First-principles data

According to DFT-LDA, SrTiNi2Bi2 [R3m] (+1.6% biaxial strain parallel to (0001)) (remark: doubtful) has an electronic density of states near the Fermi level (within about 0.2 eV) of 0.194 states/eV per atom.

At the LAK level, Hf2TiSiO8 [I-4m2] (under +1.2% shear between [110] and [001]) shows an electron band mass of 1.80 m_e.

According to DFT-LDA, tetragonal MgF2 (under 5 GPa pressure) has a computed energy band gap of 7.03 eV. Measurements on MgF2 (P42/mnm) at ambient pressure find a band gap of 12.4 eV (reflectance).

According to DFT (PBEsol), Mo4MnFeB4 [P4/m] has an E_f of -0.51 eV atom⁻¹.